fluorite-type LaH2, +0.5% (001) biaxial strain by r2SCAN => cell volume per atom 15.2 Å3/atom; vs lab value: unstrained LaH2 (Fm-3m): volume 15.00 Å³/atom (diffraction)
fcc Ag, +0.75% (001) biaxial strain by r2SCAN => cell volume per atom 17.4 Å3/atom; vs lab value: unstrained Ag (Fm-3m): volume 17.06 Å³/atom (diffraction)
BaO [P63/mmc] by PBE => cell volume per atom 25.6 Å3/atom
RuSe2 [Pa-3], at 3 GPa by PBEsol => cell volume per atom 17.0 Å3/atom; vs lab value: RuSe2 (Pa-3) at ambient pressure: volume 17.41 Å³/atom (diffraction)
Ti2CGa MAX phase by PET-MAD-S 1.6 (machine-learned potential) => cell volume per atom 13.6 Å3/atom
hexagonal diamond Si [P63/mmc], +2.4% uniaxial strain along [11-20] by PET-OMAD-S (machine-learned potential) => cell volume per atom 20.3 Å3/atom; vs lab value: unstrained Si (Fd-3m): volume 20.02 Å³/atom (298 K, diffraction)
geikielite (MgTiO3) [R-3, no. 148] by PET-OMat-S (machine-learned potential) => cell volume per atom 10.5 Å3/atom; vs lab value: volume 10.25 Å³/atom (diffraction)
BN [F-43m], -3% uniaxial strain along [110] by SevenNet-0 (machine-learned potential) => cell volume per atom 5.8 Å3/atom; vs lab value: unstrained BN (F-43m): volume 5.91 Å³/atom (diffraction)
cubic CdSe [F-43m, no. 216], +2.4% (001) biaxial strain by vdW-DF-cx => cell volume per atom 29.1 Å3/atom; vs lab value: unstrained CdSe (P63mc): volume 28.05 Å³/atom (diffraction)
Sr2ZnN2 [I4/mmm, no. 139] by PBEsol => cell volume per atom 18.6 Å3/atom; vs lab value: volume 19.24 Å³/atom (diffraction)
ordered Si0.5Ge0.5O2 [Cmmm, no. 65] by SevenNet-0 (machine-learned potential) => cell volume per atom 8.9 Å3/atom
zinc-blende InP [F-43m], -3% uniaxial strain along [001] by CHGNet 0.3.0 (machine-learned potential) => cell volume per atom 26.3 Å3/atom; vs lab value: unstrained InP (F-43m): volume 25.27 Å³/atom (diffraction)
TiSiC2 [R3m, no. 160] by r2SCAN => cell volume per atom 11.7 Å3/atom
B2NP [P3m1, no. 156] by PBEsol => cell volume per atom 8.7 Å3/atom
ordered YCd0.5Hg0.5 [P4/mmm, no. 123] by PBEsol => cell volume per atom 24.8 Å3/atom
WMoAgAl5 [P4/mmm, no. 123] by r2SCAN => cell volume per atom 15.3 Å3/atom
CuAl3 [I4/mmm, no. 139] by PBEsol => cell volume per atom 14.8 Å3/atom
CdCuSi [P6_3/mmc, no. 194] by PBEsol => cell volume per atom 16.4 Å3/atom
SnGeO4 [I-4m2] by rigid-ion Morse (force field) => cell volume per atom 11.7 Å3/atom
Co3NiSi8 [Pm-3m, no. 221] by PBE => cell volume per atom 12.9 Å3/atom
rock salt LuN by PBEsol => cell volume per atom 13.1 Å3/atom; vs lab value: volume 13.53 Å³/atom (diffraction)
Ti2Li [I4/mmm, no. 139] by LDA => cell volume per atom 16.9 Å3/atom
Ti2O3 [P-3m1, no. 164] by PBE => cell volume per atom 11.8 Å3/atom; vs lab value: Ti2O3 (R-3c): volume 10.44 Å³/atom (diffraction)
ordered In0.25Ga0.5Al0.25P [P-4m2, no. 115] by PBEsol => cell volume per atom 21.4 Å3/atom